Simulation summary

crystal  space group  case  functional  remark  result  lab value
Al2PBi  R3m  on the lattice of Al2PSb  GGA-PBEsol  -  elastic constant C33 130.7 GPa; elastic constant C44 24.76 GPa  -
ordered Co₂Si₀.₅Ge₀.₅  P6̄m2, #187  -  r²SCAN  -  computed VBM–CBM gap 0.00 eV  -
ordered Hf₀.₅Zr₀.₅O₂  Cmmm, #65  -  GGA-PBEsol  -  lattice parameter along the a axis 6.827 Å; b 6.842 Å; cell parameter along the c axis 3.220 Å; theoretical density 7.368 g/cc; nearest-neighbor distance averaged over all atoms 2.080 Å; minimum first-shell coordination distance d_min of O 2.074 Å  -
ordered SrZr₀.₅Ti₀.₅O₃  P4mm, #99  -  GGA-PBE  -  computed minimum direct energy gap 2.308 eV  -
Fe₂AsBr  P6̄m2, #187  10 GPa  GGA-PBE  -  net spin moment 0.96 μ_B/atom  -
W₃Ge₂Si₄  Cm, #8  +2.25% (001) biaxial strain, out-of-plane dimension fixed  r²SCAN  -  nearest-neighbor distance averaged over all atoms 2.634 Å; minimum first-shell coordination distance d_min of Ge 2.628 Å; largest Ge–ligand distance in the first coordination shell 2.747 Å  -
Ba2VSbO6  P4/mmm  -  LDA  -  net spin moment 0.13 μ_B/atom  -
2H-tungsten(IV) telluride  -  -  r²SCAN+rVV10+SOC  -  computed minimum direct energy gap 0.829 eV  -
Cd3Pb5O8  Imm2  -  r²SCAN  doubtful: it includes the strain energy of another functional's geometry  ΔE_f -1.14 eV atom⁻¹  -
zincochromite (zinc chromite)  -  (001) plane strained biaxially by -1.2%  r²SCAN  not the ground state  net spin moment 0.86 μ_B/atom  -
GeHfCSn  R3m, #160  1 GPa  PET-OMat-S (machine-learned potential)  -  volume per atom 20.9 Å^3/atom  -
ordered In₀.₇₅Ga₀.₂₅Te₀.₂₅Se₀.₇₅  P3m1, #156  ε_[112̄0] = +2%, uniaxial  PBE+D3(BJ)  -  lattice parameter along the a axis 4.050 Å; cell parameter along the c axis 16.44 Å; theoretical density 5.469 g/cc; nearest-neighbor distance averaged over all atoms 2.653 Å; minimum first-shell coordination distance d_min of In 2.620 Å; largest In–ligand distance in the first coordination shell 2.793 Å  -
Pt₃Fe  Pm3̄m, #221  keeping the Pt₃Sn lattice  GGA-PBE  -  density of states within about 0.2 eV of the Fermi energy 1.127 states/eV per atom; mean Fermi velocity ⟨v_F⟩ 2.829 10⁵ m/s; electron spin polarization in an energy window around E_F -38.09 %; shear modulus (VRH average) 50.98 GPa; E_VRH 133.6 GPa; elastic constant C11 173.0 GPa  -
ordered TaMoS₂.₅Se₁.₅  Pm, #6  (001) plane strained biaxially by +0.5%  PBE+D3(BJ)  doubtful  density of states within about 0.4 eV of the Fermi energy 0.455 states/eV per atom  -
ordered AlTe₀.₂₅Se₀.₅S₀.₂₅  R3m, #160  -  PET-MAD-S 1.6+D3(BJ) (machine-learned potential)  -  ΔE_f -0.74 eV atom⁻¹  -
In2AlP3  P-3m1  P3m1 order with 33% unlike pairs  PET-OMAD-S (machine-learned potential)  -  volume per atom 18.8 Å^3/atom  -
Na2MnVO4  C2/m  -  PBE+U  -  net spin moment 0.75 μ_B/atom  -
In3GaTe4  I422  -  LDA  without LO-TO splitting  highest-frequency Γ mode without LO–TO splitting 188 1/cm  -
Pt₂SnTe₆  P3̄m1, #164  -  r²SCAN+D3(BJ)  -  density of states within about 0.2 eV of the Fermi energy 0.444 states/eV per atom  -
Hf₃Ni₂Si₃  Cmcm, #63  (001) plane strained biaxially by -1%  GGA-PBE  -  largest Si–ligand distance in the first coordination shell 2.862 Å; ε_zz (z normal to the (001) plane) 0.710 %  -
Al2O3  R-3  -  GGA-PBEsol  -  volume per atom 9.1 Å^3/atom  Al2O3 (R-3c): volume 8.47 Å³/atom (diffraction)
ordered W₀.₅Mo₀.₅Te₂  -  isolated sheet  GGA-PBEsol  -  minimum optical phonon frequency ω_min at the Γ point (imaginary modes negative) 73.90 1/cm  -
galena (lead monosulfide)  -  -  GGA-PBEsol  -  electron band mass 0.14 mₑ  electron mass 0.1 m_e
Cu₃In  P3̄m1, #164  2 GPa  PW91  -  mean Fermi velocity ⟨v_F⟩ 8.582 10⁵ m/s  -